Computed values

Q: What does transition-state theory on RPBE//r2SCAN+rVV10 give for the etch step (*Si)3SiF + HCl(g) → (*Si)2SiClF + *SiH (HCl breaking the Si-Si back bond) on F/Si(111) at a coverage of one F on every top-layer Si atom (1.15 nm² cell) (remark: r2SCAN+rVV10 missed its lab check on barriers)?
A: The log10 of the rate of crossing the barrier in s⁻¹ (from the gas at 1 Torr, per free site, 25 °C) is -33.6, the log10 of the rate of crossing the barrier in s⁻¹ (from the gas at 1 Torr, per free site, 250 °C) is -17.9 and the log10 of the rate of crossing the barrier in s⁻¹ (from the gas at 1 Torr, per free site, 600 °C) is -9.3.

Q: What does rev-vdW-DF2 give for the reaction AlClI* → AlI* + Cl* on Al-terminated Al3Ti(110) (remark: this method missed its lab check)?
A: The activation barrier from the adsorbed reactant is 0.41 eV.

Q: What does HSE06 give for an interstitial H atom close to the interface between Al$_2$O$_3$ and 4H-SiC(0001) (3.7 Å into the amorphous Al2O3 from interface 1, the Si face, (0001), of 4H-SiC against Al2O3, bonded to 1 O at charge +1, bonded to 2 Al at charge -1) (remark: one site in one model; one charge is only metastable; its depth differs with its charge; this method missed its lab check)?
A: The transition level above valence band of 4H-SiC (+1/0) is 4.06 eV, the transition level below conduction band of 4H-SiC (+1/0) is -0.92 eV, the transition level above valence band of amorphous Al2O3 (+1/0) is 6.01 eV and the transition level below conduction band of amorphous Al2O3 (+1/0) is -0.58 eV.

Task: estimate the scalar-relativistic CCSD(T) result for an isolated Ca⁰–Ca⁰ atom pair (lowest electronic state found, head-on collision, by centre-of-mass energy) (remark: not checked against measurements; less sure, as one determinant describes the pair poorly).
Answer: distance of closest approach (at 1 eV) 3.001 Å and distance of closest approach (at 10 eV) 1.728 Å

Task: estimate the LAK on r2SCAN geometries result for an O atom (neighbours Ga at 1.89 Å (which has 3 O), Ga at 1.93 Å (5 O), Ga at 1.94 Å (4 O); 3.05 Å from the defect) at an O vacancy (charge +1; the missing O was bonded to 3 Ga; nearest metals Ga at 1.8 Å, Ga at 2.5 Å, Ga at 2.7 Å, In at 3.0 Å and Ga at 3.3 Å) in amorphous In-Ga oxide (In:Ga = 1:1) (remark: not checked against measurements; a learned potential made the glass; it may ionize in a larger cell; this form is never the stable one in HSE06).
Answer: isotropic ¹⁷O hyperfine coupling -73.6 MHz, principal ¹⁷O hyperfine value (smallest in size) -66.1 MHz, principal ¹⁷O hyperfine value (middle in size) -66.3 MHz and principal ¹⁷O hyperfine value (largest in size) -88.5 MHz

Task: estimate the optB88-vdW//rev-vdW-DF2 result for CdCl2-type NiI2 (R-3m) (remark: open d shells are described poorly without a U; only collinear orders in a small cell were searched).
Answer: net magnetic moment per formula unit 0.00 μB and largest atomic moment 1.21 μB
In experiments on NiI2 (R-3m), the ordered moment is 1.6 μB (for Ni, 4.2 K, neutron diffraction).

Q: What does LDA on r2SCAN+rVV10 geometries give for a freestanding (-111)-oriented monoclinic ZrO$_2$ (P21/c) thin film with a thickness of 6 cation layers (bare, doped with 1 Al for Zr and 1 interstitial H per 44 Å² cell, dopants in the middle layers) (remark: not checked against measurements)?
A: The solution energy (taking up corundum and H2O and giving off monoclinic ZrO2) is 0.979 eV per Al and the magnitude of the change on doping in the vacuum-level step is 0.21 eV.

Task: estimate the HSE06 on r2SCAN geometries result for a Zn atom (bonded to 3 O and 1 H; to 4 O without the defect; 1.73 Å from the defect) at interstitial H (charge -1; as H on metal; nearest metals Zn at 1.6 Å, Zn at 1.7 Å, Zn at 2.6 Å, Zn at 2.6 Å and Zn at 2.8 Å) in amorphous In-Zn oxide (In:Zn = 1:3) (remark: such values missed their lab check; a learned potential made the glass; usually not the lowest form at this charge; includes a lasting rearrangement of the glass).
Answer: quadrupole coupling C_Q of ⁶⁷Zn 20.1 MHz

Task: estimate the ωB97M-V/SMD//B3LYP-D4 result for the aqueous cleavage of the Y-O bond of Y(OH)2(H2O)-OSi(OH)3 (a cluster model of a silicate of Y) by H3PO4 (3 further explicit waters, etchant at 1 mol/L, a path on which the metal first binds the new group) (remark: this method missed its lab check; in ωB97M-V/SMD it lies below a neighboring minimum, so is no barrier from that side; includes the metal's uptake of water; the metal may hold too few waters; forms with a further bridge, which can be much lower, were left out).
Answer: Gibbs energy of the third transition state relative to the separated reactants (Y-O breaks, 25 °C) -106.4 kJ/mol

Q: What does r2SCAN+rVV10 give for the reaction Si2H5* → SiH* + SiH4(g) (elimination from an adsorbed fragment; the group's SiH3 leaves with one of its own H atoms) at the two atoms of one dimer (Ge-Si2H5 and Ge-H) on otherwise H-terminated Ge(001)-(2×1) (2.56 nm² cell)?
A: The Si-H distance at the transition state (a bond that the reaction forms) is 1.51 Å, the Si-Si distance at the transition state (a bond that the reaction breaks) is 3.12 Å, the Si-H distance at the transition state (a bond that the reaction breaks) is 2.15 Å and the lower bound on the transition state's imaginary frequency is 76 cm-1.

Q: What does B2GP-PLYP-D3(BJ)//ωB97X-D3(BJ) give for gaseous GaHMe (name: hydrido(methyl)gallium) (remark: not checked against measurements)?
A: The vertical ionization energy is 7.42 eV, the adiabatic ionization energy is 6.37 eV, the vertical electron affinity is 0.53 eV, the adiabatic electron affinity is 0.95 eV and the anion vertical detachment energy is 1.29 eV.

Q: What does r2SCAN-D4//ωB97X-D3(BJ) give for gaseous Zr(NH2)3(NMe2) (name: triamido(dimethylamido)zirconium) (remark: not checked against measurements)?
A: The vertical ionization energy is 7.58 eV and the adiabatic ionization energy is 6.83 eV.